DFT results

Compound & Space group & System & Method & Remark & Result & measured \\
\hline
Bi$_2$Si$_3$O$_9$ & P6$_3$/m, #176 & point defect Rh$_\text{Si}$, 1 of 6 replaced & HSE06 & - & lattice constant c 9.737 Å; change in volume per atom -0.305 % & - \\
Nb$_3$Te$_4$ & P6$_3$/m, #176 & point defect Sn$_\text{Nb}$, 1 of 12 replaced & r²SCAN & - & lattice constant c 3.774 Å; mean distance from the doped site to its 8 nearest neighbours 3.132 Å; change in volume per atom 4.683 % & - \\
cassiterite (SnO$_2$) & - & point defect Si$_\text{O}$, 1 of 16 replaced & r²SCAN & - & lattice constant c 3.282 Å; mean distance from the doped site to its 3 nearest neighbours 2.220 Å; change in volume per atom 6.293 % & - \\
SrPdSi3 & I4mm & As substituting for Si (5-fold site), 1 in 27 & r²SCAN & doubtful: the k-mesh, or the interpolation on it, may be too coarse & lattice constant c 10.04 Å & - \\
cinnabar-type HgSe & P3221 & Cu substituting for Hg, 1 in 12 & r²SCAN & - & lattice constant c 9.879 Å; mean distance from the doped site to its 2 nearest neighbours 2.394 Å; change in volume per atom -4.740 % & - \\
InSiTe3 & P-31m & Be substituting for Te, 1 in 18 & r2SCAN+D3(BJ) & - & lattice constant c 7.164 Å; mean distance from the doped site to its nearest neighbour 2.233 Å; change in volume per atom -0.729 % & - \\
Zn$_2$Hg$_3$S$_2$Te$_3$ & Cm, #8 & - & r²SCAN & - & lattice constant c 17.97 Å; density 6.804 g/cm³; mean distance to the nearest neighbour 2.563 Å; mean distance from Zn to its 4 nearest neighbours 2.535 Å & - \\
Pb5Cd2Se2Te5 & Cm & As substituting for Te (site 4 of 5), 1 in 15 & r²SCAN & - & lattice constant c 25.66 Å; mean distance from the doped site to its 6 nearest neighbours 2.925 Å & - \\
CaB$_2$H$_8$ & P4$_2$/m, #84 & point defect Y$_\text{Ca}$, 1 of 4 replaced & HSE06 & - & lattice constant c 4.310 Å; mean distance from the doped site to its 20 nearest neighbours 2.665 Å & - \\
GeO$_2$ & Ima2, #46 & point defect Sn$_\text{Ge}$, 25% Sn doping & HSE06 & - & lattice constant c 5.260 Å; mean distance from the doped site to its 4 nearest neighbours 1.931 Å; change in volume per atom 7.638 % & - \\
HfTaB4 & P6/mmm & V substituting for Hf, 1 in 4 & r²SCAN & doubtful & lattice constant c 6.747 Å; change in volume per atom -1.865 % & - \\
K$_4$Ru$_2$OCl$_{10}$ & I4/mmm, #139 & point defect Ca$_\text{K}$ (12-fold site), 25% Ca doping & PBEsol & - & lattice constant c 16.91 Å; change in volume per atom -1.243 % & - \\
BaWO4 & C2/c & Ge substituting for O, 1 in 16 & HSE06 & - & lattice constant c 13.66 Å; mean distance from the doped site to its nearest neighbour 2.054 Å; change in volume per atom 6.297 % & - \\
MgCdZn$_3$Te$_5$ & Imm2, #44 & point defect Br$_\text{Te}$ (site 4 of 5), 10% Br doping & r²SCAN & doubtful & lattice constant c 31.34 Å & - \\
CuO & P4$_2$/mmc, #131 & point defect Bi$_\text{Cu}$, 1 of 16 replaced & r²SCAN & - & lattice constant c 5.184 Å; mean distance from the doped site to its 4 nearest neighbours 2.313 Å; change in volume per atom 4.508 % & - \\
β-As2Te3 & R-3m & Ir substituting for Te (6-fold site), 1 in 21 & r2SCAN+D3(BJ) & doubtful: the k-mesh, or the interpolation on it, may be too coarse & lattice constant c 28.69 Å; change in volume per atom -6.134 % & - \\
PdBr$_2$ & P4$_2$/mnm, #136 & point defect Se$_\text{Br}$, 12.5% Se doping & rev-vdW-DF2 & - & lattice constant c 3.839 Å; mean distance from the doped site to its 3 nearest neighbours 2.488 Å; change in volume per atom -1.834 % & - \\
NbMo$_3$Se$_4$Te$_4$ & P3m1, #156 & point defect Cr$_\text{Mo}$ (next to 6 Se), 1 of 9 replaced & r2SCAN+rVV10 & - & lattice constant c 27.07 Å; mean distance from the doped site to its 6 nearest neighbours 2.525 Å & - \\
Tl$_2$SnTe$_5$ & Fmmm, #69 & point defect As$_\text{Te}$ (site 2 of 4), 1 of 20 replaced & PBEsol & - & lattice constant c 14.90 Å; mean distance from the doped site to its 4 nearest neighbours 2.839 Å; change in volume per atom -1.255 % & - \\
TlCuS & P4/nmm & Pd substituting for Cu, 1 in 8 & r2SCAN+rVV10 & doubtful & lattice constant c 8.370 Å & - \\
Ti5Sn3 & P63/mcm & La substituting for Ti (15-fold site), 1 in 20 & r²SCAN & - & lattice constant c 5.483 Å; mean distance from the doped site to its 15 nearest neighbours 3.347 Å; change in volume per atom 3.115 % & - \\
YbRh$_2$Si$_2$ & I4/mmm, #139 & - & r²SCAN & doubtful & lattice constant c 9.939 Å & a = 4.007, c = 9.862 Å \\
TiAlN & I$\bar{4}$m2, #119 & point defect Zr$_\text{Ti}$, 1 of 10 replaced & r²SCAN & - & lattice constant c 8.104 Å; mean distance from the doped site to its 3 nearest neighbours 2.250 Å; change in volume per atom 2.867 % & - \\
tetragonal scheelite BiVO$_4$ & - & point defect Re$_\text{V}$, 1 of 4 replaced & PBEsol & - & lattice constant c 11.44 Å; mean distance from the doped site to its 4 nearest neighbours 1.844 Å; change in volume per atom 1.369 % & - \\
4H-SnS$_2$ & - & point defect Se$_\text{Sn}$, 12.5% Se doping & HSE06+D3 & doubtful: two programs disagree under rVV10 & lattice constant c 12.16 Å & - \\
NaLiPo$_2$Se$_2$S$_2$ & F222, #22 & - & PBEsol & - & lattice constant c 11.46 Å; density 5.762 g/cm³; mean distance to the nearest neighbour 2.814 Å; mean distance from Na to its 6 nearest neighbours 2.909 Å; mean distance from Li to its 6 nearest neighbours 2.926 Å & - \\
YbAgBi & P6$_3$mc, #186 & - & r²SCAN & - & lattice constant c 7.711 Å & a = 4.806, c = 7.776 Å (powder XRD) \\
AgCuS & Cmcm, #63 & point defect Mg$_\text{Cu}$, 25% Mg doping & PBEsol & doubtful & lattice constant c 8.274 Å & - \\
mitrofanovite Pt3Te4 & R-3m & Rh substituting for Pt (next to 3 Pt and 3 Te), 16.7% Rh & r²SCAN & doubtful & lattice constant c 36.91 Å & - \\
BaAgF5 & P-1 & Br substituting for F (site 2 of 5), 1 in 20 & r²SCAN & - & lattice constant c 7.870 Å; mean distance from the doped site to its nearest neighbour 2.358 Å; change in volume per atom 8.684 % & - \\
La$_2$Pd$_4$Sn$_3$Ge & C222, #21 & point defect Mg$_\text{Sn}$ (4-fold site), 1 of 9 replaced & r²SCAN & - & lattice constant c 10.55 Å; mean distance from the doped site to its 4 nearest neighbours 2.583 Å; change in volume per atom -0.777 % & - \\
CaZr$_2$Ir$_2$ & Fmmm, #69 & - & r²SCAN & - & lattice constant c 11.03 Å; density 8.977 g/cm³; mean distance to the nearest neighbour 2.793 Å; mean distance from Zr to its 4 nearest neighbours 2.695 Å & - \\